Calculated properties

magnesite (magnesium carbonate) by revPBE, Reuss's bound, as under hydrostatic pressure -> incompressibility 90 GPa [experiment: bulk modulus = 114 GPa (magnesite)]
orthorhombic indium orthovanadate (space group Cmcm) by PBEsol, Reuss's bound at 300 K, on the crystal relaxed again in that -> incompressibility 75 GPa [experiment: bulk modulus = 69 GPa (CrVO4-type)]
MnB4 (space group P21/c) by r2SCAN+rVV10 -> incompressibility 283 GPa [experiment: bulk modulus = 254 GPa (monoclinic, Peierls-distorted, synchrotron powder X-ray diffraction in diamond anvil cell)]
calcite calcium carbonate (space group R-3c) by LDA, Reuss's bound, as under hydrostatic pressure -> incompressibility 87 GPa [experiment: bulk modulus = 76.1 GPa (Brillouin spectroscopy)]